DFT results

Fe5Ni4Si3 (Imm2, no. 44), Imm2 order with 83% unlike pairs / r²SCAN / density of states N(E) averaged over approximately EF ± 0.4 eV 0.738 states/eV per atom / DOS spin polarization near EF -44.76 % / maximum local spin moment 2.161 μ_B
TiBi2FeO6 (R-3), -1.5% biaxial strain in the (0001) plane / r²SCAN / V/N 12.2 Å3/atom
LiRuSi2O6 (R3, no. 146) / r²SCAN / net spin moment 0.10 μB/atom
CdHgSeTe (Pmm2, no. 25), +3% biaxial strain in the (010) plane, other dimensions held / LAK / strain-induced change in total energy 15.59 meV/atom / mean in-plane stress (negative in compression) 2.260 GPa
Ti4IrZn3 (Pmmm, no. 47) / r²SCAN (remark: doubtful: it relaxed to a cell whose proportions differ from the given one's by over 8%) / V/N 15.1 Å3/atom
Sr3NiN2O (P4/mmm, no. 123) / GGA-PBEsol / maximum local spin moment 0.929 μ_B
K4BeAsP (R3m) / PET-OMAD-S (machine-learned potential) / enthalpy of formation -0.37 eV atom⁻¹
double perovskite Ba2MoNiO6 / HSE (remark: not the ground state) / V/N 13.0 Å3/atom; vs measured: volume = 13.03 Å³/atom (diffraction)
SrAg2Te2 (I4/mmm, no. 139) / HISS (remark: without LO-TO splitting) / highest Γ-point phonon frequency 132 cm⁻¹
SbSeBr (P3m1, no. 156) / r2SCAN+D3(BJ) / V/N 29.8 Å3/atom
BaSrO4 (C2/m), at 12 GPa / GGA-PBEsol / V/N 13.4 Å3/atom
Nb2WVO8 (Cmmm) / SevenNet-0 (machine-learned potential) (remark: not the ground state; without LO-TO splitting) / highest Γ-point phonon frequency 609 cm⁻¹
Ca2GaSe4 (P21/c, no. 14), on the lattice of Ba2GaSe4 / GGA-PBEsol / lowest ω_opt(Γ) (< 0 if imaginary) 18.69 cm⁻¹
Mg2Hg2S3Te (R3m) / PET-OMat-S (machine-learned potential) / V/N 27.6 Å3/atom
HfZrTiRuN4 (P2/m, no. 10), +3% biaxial strain in the (001) plane / GGA-PBEsol / V/N 10.8 Å3/atom
Ge4SiC (P3m1, no. 156) / GAM / enthalpy of formation 0.56 eV atom⁻¹